{"formula": "akimotoite (magnesium metasilicate)", "sg": "R3̄, No. 148", "case": "(112̄0) in-plane biaxial strain of +3%, no out-of-plane cell relaxation", "xc": "HSE06 hybrid DFT", "onset of strong absorption (10 per μm) [eV]": 8.160, "reflectance at 589 nm [%]": 6.253, "refractive index at 589 nm": 1.667, "extinction coefficient at 589 nm": 0.000, "refractive index at 193 nm": 1.810, "extinction coefficient at 193 nm": 0.000, "observed": "unstrained MgSiO3 (clinoenstatite): refractive index 1.66 (at 589 nm, single listed index)"}
{"formula": "CdI2-type hafnium ditelluride", "case": "uniaxial strain ∥ [112̄0]: +1.6%, transverse dimensions constant", "xc": "r2SCAN+D3(BJ)", "mean distance to the nearest neighbour [Å]": 2.877, "shortest distance from Te to its first shell of neighbours [Å]": 2.877, "longest distance from Te to its first shell of neighbours [Å]": 2.888}
{"formula": "C₁₂H₄Br₄O₂", "sg": "P2₁/c, No. 14", "case": "pressure: 6 GPa", "xc": "HSE06+D3(BJ)", "volume [Å³/atom]": 11.6, "observed": "C12H4Br4O2 (P21/c) at ambient pressure: volume 14.55 Å³/atom (100 K, diffraction)"}
{"formula": "Fe₉Hf₂Sc", "sg": "R3̄m, No. 166", "case": "+1.5% equibiaxial strain in (0001)", "xc": "r2SCAN meta-GGA", "magnetic moment [μB/atom]": 1.49}